HSE06@PBE gives the (100) face of SiO2 (space group #33) (5.1 Å thick) a computed smallest direct gap of 7.506 eV. In the lab, bulk SiO2 (P42/mnm) shows an optical gap of 8.75 eV (single crystal, 290 K, optical absorption threshold).

SevenNet-l3i5 (machine-learned potential) predicts that the (11-20) face of NiAs-type PtPb (6.5 Å thick) has a surface formation energy of 0.64 J m⁻².

PET-OMat-S (machine-learned potential) predicts that the (100) face of orthorhombic NiGe (10.8 Å thick) has a surface formation energy of 1.63 J m⁻².

optB86b-vdW gives PdCuSi4 (space group #166) a near-Fermi-level density of states (DOS, window half-width ≈ 0.4 eV) of 0.314 states/eV per atom.

r²SCAN gives a neutral vacant Li site (Va_Li) in a sheet of LiOH (supercell of 24 atoms) an E_vac − E_F of 5.18 eV.

GGA-PBE gives a neutral vacant Cd site (Va_Cd) in PbCdSe2 (space group #166) (supercell of 28 atoms) a computed largest E_g near the Fermi energy of 0.684 eV and a computed energy separation between the highest filled and lowest empty states of 0.000 eV.

r²SCAN+D3(BJ) predicts that a two-dimensional structure of WSSe (space group #8) (2L) (remark: doubtful) has an electron effective mass of 0.32 m0.

r²SCAN gives the (110) face of chalcopyrite CuInSe2 (space group #122) (8.1 Å thick) a VBM depth below vacuum of 5.16 eV. When CuInSe2 (I-42d) is measured, the ionisation energy is 5.65 eV (single crystal, (011) face, photoelectron spectroscopy).

GGA-PBE predicts that the (110) surface of IrRh (space group Pmmm) (6.7 Å film) has a surface formation energy of 2.18 J m⁻².

DFT-LDA gives CdPb2Cl6 (space group #162) a directional harmonic mean hole mass ⟨1/m_h*⟩⁻¹ of 0.587 m0, an arithmetic mean of the Voigt and Reuss shear moduli of 10.76 GPa, a VRH Young's modulus of 30.10 GPa, an elastic stiffness coefficient c11 of 68.21 GPa, an elastic stiffness coefficient c12 of 46.31 GPa and an elastic stiffness coefficient c13 of 46.49 GPa.

PW91 gives the (010) surface of CoNiGeSi (space group Pmn21) (16.0 Å film) an E_vac − E_F of 4.72 eV.

MACE-MPA-0 (machine-learned potential) predicts that a neutral interstitial O atom (O_i) in GeSiC2 (space group #186) (32-atom cell, chemical potentials of the pure elements) has an E_form of 1.16 eV.

GGA-PBE gives a Bi-on-Zn substitution (Bi_Zn) in LaZnPO (space group #129) ((001) biaxial strain ε_∥ = -2.4% (ordered-cell indexing), 1 of 8 sublattice sites) a substitution energy of 3.94 eV.

DFT-LDA gives a two-dimensional structure of NbWS3Se (space group #8) (2L) a near-Fermi-level density of states (DOS, window half-width ≈ 0.2 eV) of 0.484 states/eV per atom.

GGA-PBE gives the (110) face of AlTaO4 (space group #109) (6.9 Å thick) a VBM depth below vacuum of 7.96 eV.

EAM (force field) predicts that FeCu (space group #123) (remark: doubtful: the cell and its end members may not have kept one structure) has an alloy formation energy referenced to the Fm-3m phases of copper and iron of 8.556 meV/atom.

MACE-MPA-0 (machine-learned potential) gives Ga2Al3As4Sb (space group #160) a volume per atom of 24.5 A^3/atom.

GGA-PBEsol gives the (010) surface of M'-YTaO4 (space group P2/c) (16.3 Å film) a VBM depth below vacuum of 7.63 eV.

MACE-MPA-0 (machine-learned potential) predicts that Ta2NbCo8Al (space group #12) has a volume per atom of 12.4 A^3/atom.

GGA-PBEsol predicts that the (001) face of ZrGeSi (space group #15) (6.8 Å thick) has a nearest-neighbor distance averaged over all atoms of 2.621 Å, a geometric slab thickness excluding atomic radii of 4.678 Å and a minimum interatomic distance of 2.471 Å.

GGA-PBE predicts that the (110) surface of AgNiCuAl (space group P4mm) (8.2 Å film) (remark: doubtful) has a near-Fermi-level density of states (DOS, window half-width ≈ 0.2 eV) of 0.480 states/eV per atom.

r²SCAN predicts that a neutral Cu vacancy in RuCuAl4 (space group R-3m) (24-atom cell) has a near-Fermi-level density of states (DOS, window half-width ≈ 0.4 eV) of 0.374 states/eV per atom.

GGA-PBEsol gives the (100) face of B2Te5 (space group #87) (11.5 Å thick) a surface formation energy of 0.26 J m⁻².

GGA-PBEsol predicts that MgCdZnO3 (space group #8) has a volume per atom of 13.1 A^3/atom.

GGA-PBE gives a neutral vacant S site (Va_S) (site 1 of 3) in Cu2SSe (space group #156) (supercell of 36 atoms) a mean radial displacement of the defect's first coordination shell (positive outward) of 0.465 Å and a maximum change in position of a host atom of 0.708 Å.

r²SCAN+rVV10 gives SeS (space group #123) a computed energy band gap of 0.00 eV.

PBEsol+D3 gives Ga2AlInO6 (space group #146) (remark: doubtful: it includes the strain energy of another functional's geometry) a ΔH_mix relative to GaAlO3 (R32) and GaInO3 (R32) of 0.950 meV/atom.

MACE-MPA-0 (machine-learned potential) gives a Ru-on-Mn substitution (Ru_Mn) in MnAl6 (space group #63) (on 1 of 4 sublattice sites) a substitution energy of -1.00 eV.

vdW-DF-cx gives a Bi-on-Ge substitution (Bi_Ge) in beta-Ge3N4 (on 1 of 12 sublattice sites) (remark: doubtful) a net spin magnetization integrated over the cell of 0.500 μ_B and a highest spin magnetic moment among all atomic sites of 0.102 μ_B.

PET-OMat-S (machine-learned potential) predicts that YIn2Ga9N12 (space group #1) has an arithmetic mean of the Voigt and Reuss shear moduli of 78.24 GPa, a VRH Young's modulus of 199.2 GPa, an ω_max(Γ) of the simulation cell of 671.5 cm⁻¹, a ΔH_mix relative to InGa3N4 (Pm) and YGa3N4 (Pm) of 1.371 meV/atom, a Poisson's ratio from the Hill-averaged bulk and shear moduli of 0.273 and a polycrystalline longitudinal elastic wave velocity v_l of 6.485 km/s.

PET-OMAD-S (machine-learned potential) predicts that the (11-20) surface of Al2AsSb (space group P3m1) (6.3 Å film) has a surface formation energy of 0.60 J m⁻².

r²SCAN+D3(BJ) predicts that a two-dimensional structure of InGa5Te6 (space group #8) (2L) has a VBM depth below vacuum of 5.13 eV.